crystal; space group; case; theory; result; measured
Tl2Cd3Te4; Ibam, no. 72; -; HSE06; "calculated least direct gap 1.17 eV; calculated band gap with spin-orbit coupling 0.76 eV"; -
Be3CrN4; Pmn21; -; HSE06; calculated least direct gap 3.15 eV; -
C3HBN; P-3m1; -; HSE06; calculated least direct gap 0.06 eV; -
NbTeF2; C2/m, no. 12; -; r2SCAN+rVV10; calculated least direct gap 0.97 eV; -
K4Ag6BaF24; P1, no. 1; -; HSE06; "calculated least direct gap 1.44 eV; calculated band gap with spin-orbit coupling 1.37 eV"; -
InOsO4; P21/c; -; HSE06; calculated least direct gap 2.08 eV; -
BaW2O7; P21/c, no. 14; -; r2SCAN; calculated least direct gap 3.52 eV; -
Li2MgCl4; Imma, no. 74; -; r2SCAN0; "calculated least direct gap 8.11 eV; density 2.14 g/cm³; energy above competing phases -4 meV/atom"; -
CuBS2; C222, no. 21; -; HSE06; calculated least direct gap 2.83 eV; CuBS2 (I-42d): optical gap 3.61 eV (at an unstated temperature, by diffuse reflectance, on a powder)
HfSn2O6; I4/mmm, no. 139; -; r2SCAN+rVV10; calculated least direct gap 1.70 eV; -
Ca3AsN; Pm-3m, no. 221; -; HSE06; calculated least direct gap 1.48 eV; -
In2TeS5; P-1; -; r2SCAN+rVV10; calculated least direct gap 1.82 eV; -
ZrP2S6; C2/m, no. 12; -; HSE06; calculated least direct gap 1.76 eV; -
cubic ZrO2; Fm-3m, no. 225; -; HSE06; calculated least direct gap 5.38 eV; ZrO2 (monoclinic, P21/c): smallest direct gap 5.3 eV (electron energy loss spectroscopy)
Ba3MgTe4; P2/m; -; r2SCAN; calculated least direct gap 2.07 eV; -
CsH; Pm-3m, no. 221; -; HSE06; calculated least direct gap 3.65 eV; CsH (Fm-3m): band gap 4.4 eV (at zero pressure)
Sr3C4Te; C2/m, no. 12; -; HSE06; calculated least direct gap 2.67 eV; -
Pd2SnF12; R-3; -; HSE06; calculated least direct gap 3.57 eV; -
Fe4Ge3O12; P1, no. 1; -; r2SCAN+U; calculated least direct gap 1.98 eV; -
Sr3VSb3; Cmce, no. 64; -; r2SCAN; calculated least direct gap 0.08 eV; -
NaMgZnTa2N5; Cc; -; HSE06; "calculated least direct gap 3.72 eV; density 6.57 g/cm³"; -
Bi2Po2Te; R-3m, no. 166; -; r2SCAN+rVV10; calculated least direct gap 0.27 eV; -
wurtzite ZnO; -; nonmagnetic calculation; r2SCAN; calculated least direct gap 1.24 eV; ZnO (wurtzite, P63mc): band gap 3.2 eV
GaTiSbO6; Imm2, no. 44; -; r2SCAN+rVV10; calculated least direct gap 2.08 eV; -